Calculated properties

compound & space group & system & measured & method & remark & result \\
\hline
KNbO$_2$S & P4mm, no. 99 & (001)-plane biaxial strain: +1.5% & - & HSE06@PBE & - & calculated minimum direct band gap 3.293 eV \\
AlH3 & R-3c & -0.75% biaxial strain in the (10-10) plane & unstrained AlH3 (Pnnm): volume = 9.52 Å³/atom (293 K, diffraction) & revPBE & - & volume per atom 8.6 A^3/atom \\
tetragonal moly disilicide & - & uniaxially strained by +1.2% along [001] & - & DFT (PBE) & - & wavenumber of the lowest-lying optical phonon at the Brillouin zone centre (negative if imaginary) 266.1 cm-1 \\
Mo$_2$S$_3$Se & - & 2D sheet & - & HSEsol & doubtful & EA 4.36 eV \\
chalcopyrite CGSe & I$\bar{4}$2d, no. 122 & - & volume = 21.76 Å³/atom (293 K, diffraction) & SevenNet-l3i5+D3(BJ) (machine-learned potential) & - & volume per atom 21.7 A^3/atom \\
rutile-type ruthenia & - & - & formation enthalpy = -305.1 kJ/mol (298 K, Kubaschewski thermochemical tables) & MACE-MPA-0 (machine-learned potential) & - & formation energy per atom -1.17 eV per atom \\
MoRuN2 & P-3m1 & - & - & DFT (r2SCAN) & doubtful: it includes the strain energy of another functional's geometry & energy difference ΔE with respect to the Cmc21 ordered configuration 36.23 meV atom⁻¹ \\
NbVP & Pnma, no. 62 & - & - & DFT (PBE) & - & total magnetic moment per atom 0.00 μB/atom \\
Hf4WSi5 & R-3m & at 12 GPa & - & DFT (PBEsol) & - & volume per atom 16.6 A^3/atom \\
YSc2Ga3N6 & C2/m & - & - & PET-OMAD-S (machine-learned potential) & - & volume per atom 11.2 A^3/atom \\
Mo$_2$SSe$_3$ & P3m1, no. 156 & ε = +3.6% along [0001], all other strain components zero & - & PBE+D3(BJ) & - & mean NN distance 2.488 Å; d$_{min}$(Se–first shell) 2.522 Å; distance from Se to its farthest first-shell neighbor 2.531 Å \\
Na$_2$NiV$_2$O$_7$ & P1, no. 1 & - & - & PBE+U & - & largest local magnetic moment (spin contribution) 1.790 Bohr magnetons \\
Ga$_3$As$_2$Sb & P3m1, no. 156 & - & - & PBE+D3(BJ) & - & volume per atom 24.8 A^3/atom \\
Ag$_2$HgO$_2$ & I4/mmm, no. 139 & - & - & hybrid DFT (HSE06) & - & calculated bandgap 0.00 eV \\
EuCuAl & Amm2, no. 38 & - & - & PBE+U & - & a-axis length 8.997 Å; unit cell dimension b 5.739 Å; lattice parameter c 9.735 Å \\
InGaN$_2$ & P3m1, no. 156 & (11$\bar{2}$0)-plane biaxial strain: -1.5% & - & PET-OMAD-S (machine-learned potential) & - & E$_{strained}$ − E$_{unstrained}$ 5.212 meV atom⁻¹; half-trace of the in-plane stress tensor (compression negative) -4.091 GPa \\
Rb4TiPtF12 & P-3m1 & - & - & hybrid DFT (HSE06) & - & calculated bandgap 4.99 eV \\
Fe$_6$GaBi & P$\bar{6}$m2, no. 187 & - & - & DFT (LDA) & - & electronic density of states near the Fermi level (within about 0.2 eV) 0.934 states/eV per atom; spin polarization around the Fermi energy -33.94 %; largest local magnetic moment (spin contribution) 2.014 Bohr magnetons \\
Na2AgAl3O6 & C2/m & C2/m order with 56% unlike pairs & - & MACE-MPA-0 (machine-learned potential) & - & formation energy per atom -2.40 eV per atom \\
cubic zirconium(IV) carbide & - & uniaxially strained by +1.5% along [001] & unstrained ZrC (Fm-3m): zone-centre TO phonon = 13 THz (zone-centre optical mode, TO and LO not distinguished) & PET-MAD-S 1.6 (machine-learned potential) & without LO-TO splitting & highest phonon wavenumber at q = 0 (without LO–TO splitting) 403 cm-1 \\
Cr$_3$Se$_4$ & - & 2D sheet & - & RPBE & - & vacuum work function 4.99 eV \\
Cu$_4$NF & P$\bar{4}$3m, no. 215 & - & - & DFT (PBEsol) & doubtful: the gap is so narrow that the bands may be crossed or inverted & calculated bandgap 0.02 eV \\
titanium(IV) selenide & - & 2D sheet & - & DFT (LDA) & - & calculated bandgap 0.41 eV \\
CoCu$_3$Al$_3$ & R3m, no. 160 & - & - & MACE-MPA-0 (machine-learned potential) & - & G$_{Hill}$ 43.90 GPa; Hill-averaged Young's modulus 116.8 GPa; C11 168.6 GPa; C12 83.20 GPa; C13 71.56 GPa; C33 251.4 GPa \\